How well do first-principles methods describe L12 VRh3?

Lattice constant a
- calculated, r2SCAN meta-GGA: 3.774 Å
- calculated, DFT (PBEsol): 3.755 Å
- experiment: 3.795 Å (L1_2)
- experiment: 3.784 Å (diffraction)

Volume
- calculated, HSE06 hybrid DFT: 13.21 Å³/atom
- calculated, HSE12: 13.12 Å³/atom
- calculated, vdW-DF3-opt2: 13.47 Å³/atom
- calculated, DFT-LDA: 12.99 Å³/atom
- calculated, DFT (PBEsol): 13.24 Å³/atom
- calculated, TPSS: 13.47 Å³/atom
- calculated, PW91: 13.77 Å³/atom
- calculated, vdW-DF-C09: 13.35 Å³/atom
- calculated, optB88-vdW: 13.71 Å³/atom
- calculated, SevenNet-0 (machine-learned potential): 13.9 Å³/atom
- calculated, r2SCAN meta-GGA: 13.44 Å³/atom
- calculated, TM: 13.45 Å³/atom
- calculated, MS-PBEl: 13.42 Å³/atom
- calculated, PET-MAD-S 1.6 (machine-learned potential): 13.42 Å³/atom
- experiment: 13.55 Å³/atom (diffraction)
- experiment: 13.66 Å³/atom (diffraction)